[r²SCAN+D3(BJ)] gallium(II) sulfide (GaS) (R3m): density = 3.945 g/cm³, mean distance to the nearest neighbour = 2.326 Å, lattice constant a = 3.576 Å, lattice constant c = 23.21 Å, mean distance from the S site to its 3 nearest neighbours = 2.326 Å; vs experiment: a = 3.601, c = 23.38 Å (3-layer polytype, powder, X-ray diffraction); GaS (P63/mmc): density = 3.86 g/cm³ (298 K)
[DFT-r2SCAN] Ga3Ge3LuO14Si (C2/m): density = 6.662 g/cm³, mean distance to the nearest neighbour = 1.873 Å, lattice constant a = 11.33 Å, lattice constant b = 6.645 Å, lattice constant c = 6.766 Å, β of the conventional cell = 123.3 °
[DFT-r2SCAN] GePtO4 (Cmmm): density = 9.012 g/cm³, mean distance to the nearest neighbour = 1.912 Å, lattice constant a = 6.339 Å, lattice constant b = 6.350 Å, lattice constant c = 3.037 Å, mean distance from the Ge site to its 6 nearest neighbours = 1.906 Å
[DFT-r2SCAN] AlCoNiTi (F-43m): density = 6.367 g/cm³, mean distance to the nearest neighbour = 2.536 Å, lattice constant a = 5.856 Å, mean distance from the Co site to its 8 nearest neighbours = 2.536 Å
[DFT-r2SCAN] AlB2-type tantalum diboride: density = 12.30 g/cm³, mean distance to the nearest neighbour = 2.000 Å, lattice constant a = 3.089 Å, lattice constant c = 3.310 Å, mean distance from Ta to its 12 nearest neighbours = 2.433 Å; vs experiment: density = 12.6 g/cm³ (AlB2 type, X-ray), a = 3.087, c = 3.247 Å (AlB2-type hexagonal, ceramic, X-ray diffraction)
[DFT-PBEsol] BiLiZr (P4/nmm): density = 7.227 g/cm³, mean distance to the nearest neighbour = 2.963 Å, lattice constant a = 4.321 Å, lattice constant c = 7.559 Å, mean distance from the Li site to its 5 nearest neighbours = 3.048 Å
[DFT-r2SCAN] BaGa2Sn2Sr (P4mm): density = 5.382 g/cm³, mean distance to the nearest neighbour = 3.124 Å, lattice constant a = 4.940 Å, lattice constant c = 7.607 Å, mean distance from the Sn site to its 4 nearest neighbours = 2.961 Å
[DFT-HSE06] nickel germanate (Ni2GeO4) (Fd-3m), +1% biaxial strain in the (001) plane: density = 5.991 g/cm³, mean distance to the nearest neighbour = 1.858 Å, shortest distance from Ni to its first shell of neighbours = 2.051 Å, longest distance from Ni to its first shell of neighbours = 2.078 Å, strain normal to the (001) plane = -0.949 %
[DFT-r2SCAN] Co2ScSn (Fm-3m): density = 7.928 g/cm³, mean distance to the nearest neighbour = 2.675 Å, lattice constant a = 6.179 Å, mean distance from the Sc site to its 8 nearest neighbours = 2.675 Å; vs experiment: a = 6.188 Å (diffraction)
[DFT-r2SCAN] MgCdHg2S4 (I-42m): density = 5.539 g/cm³, mean distance to the nearest neighbour = 2.492 Å, lattice constant a = 5.865 Å, lattice constant c = 11.61 Å, mean distance from the S site to its 4 nearest neighbours = 2.532 Å
[DFT-PBEsol] ErMnNi4 (F-43m): density = 9.685 g/cm³, mean distance to the nearest neighbour = 2.529 Å, lattice constant a = 6.792 Å, mean distance from the Ni site to its 6 nearest neighbours = 2.402 Å; vs experiment: a = 6.96 Å (polycrystal, Debye-Scherrer X-ray diffraction)
[DFT-r2SCAN] Cs2BrClF4 (P2/m): density = 3.497 g/cm³, mean distance to the nearest neighbour = 2.202 Å, lattice constant a = 5.722 Å, lattice constant b = 4.952 Å, lattice constant c = 7.661 Å, β of the conventional cell = 90.41 °
[DFT-PBEsol] Ti2RuAgAl2 (P-6m2): density = 6.543 g/cm³, mean distance to the nearest neighbour = 2.518 Å, lattice constant a = 4.435 Å, lattice constant c = 5.343 Å, mean distance from the Ru site to its 11 nearest neighbours = 2.730 Å
[DFT-r2SCAN] Ca4Ga4O13Sc2 (I-42m): density = 3.227 g/cm³, mean distance to the nearest neighbour = 1.945 Å, lattice constant a = 9.176 Å, lattice constant c = 9.009 Å, mean distance from Sc to its 4 nearest neighbours = 1.969 Å, mean distance from Ga to its 4 nearest neighbours = 1.843 Å
[DFT-r2SCAN] AgLaSi2 (Cmcm): density = 6.143 g/cm³, mean distance to the nearest neighbour = 2.614 Å, lattice constant a = 4.356 Å, lattice constant b = 17.52 Å, lattice constant c = 4.292 Å, mean distance from the Ag site to its 4 nearest neighbours = 2.616 Å
[DFT-r2SCAN] LaN2Ti (R-3m): density = 6.875 g/cm³, mean distance to the nearest neighbour = 2.268 Å, lattice constant a = 3.228 Å, lattice constant c = 17.25 Å, mean distance from the La site to its 6 nearest neighbours = 2.567 Å
[DFT-r2SCAN] MnOs2Al3 (Cmmm): density = 10.49 g/cm³, mean distance to the nearest neighbour = 2.569 Å, lattice constant a = 4.169 Å, lattice constant b = 12.73 Å, lattice constant c = 3.082 Å, mean distance from the Os site to its 12 nearest neighbours = 2.723 Å
[r²SCAN+rVV10] BS (P-3m1): density = 2.569 g/cm³, mean distance to the nearest neighbour = 1.823 Å, lattice constant a = 3.049 Å, lattice constant c = 6.883 Å, shortest distance from B to another atom = 1.698 Å
[DFT-r2SCAN] Cu2Ni (I4/mmm): density = 9.319 g/cm³, mean distance to the nearest neighbour = 2.482 Å, lattice constant a = 2.501 Å, lattice constant c = 10.58 Å, mean distance from the Ni site to its 14 nearest neighbours = 2.638 Å
[DFT-r2SCAN] NbO12Ta5Zr2 (P1): density = 8.137 g/cm³, mean distance to the nearest neighbour = 2.049 Å, lattice constant a = 6.757 Å, lattice constant b = 6.764 Å, lattice constant c = 6.772 Å, mean distance from Nb to its 5 nearest neighbours = 2.158 Å
[DFT-r2SCAN] double perovskite cesium sodium indium chloride: density = 3.482 g/cm³, mean distance to the nearest neighbour = 2.791 Å, lattice constant a = 10.55 Å, mean distance from the In site to its 6 nearest neighbours = 2.528 Å; vs experiment: a = 10.536 Å (powder X-ray diffraction)
[DFT-r2SCAN] GeNb4Sc4Sn3 (I4mm): density = 6.467 g/cm³, mean distance to the nearest neighbour = 2.869 Å, lattice constant a = 5.726 Å, lattice constant c = 15.35 Å, mean distance from Ge to its 9 nearest neighbours = 2.874 Å, mean distance from Sn to its 9 nearest neighbours = 2.927 Å
[DFT-r2SCAN] AlAuSr2 (R3m): density = 4.598 g/cm³, mean distance to the nearest neighbour = 2.977 Å, lattice constant a = 4.513 Å, lattice constant c = 24.52 Å, mean distance from the Au site to its 3 nearest neighbours = 2.606 Å
[DFT-HSE06] Au2HgSiS3Se (Cm): density = 6.590 g/cm³, mean distance to the nearest neighbour = 2.257 Å, lattice constant a = 8.969 Å, lattice constant b = 7.599 Å, lattice constant c = 7.244 Å, β of the conventional cell = 125.5 °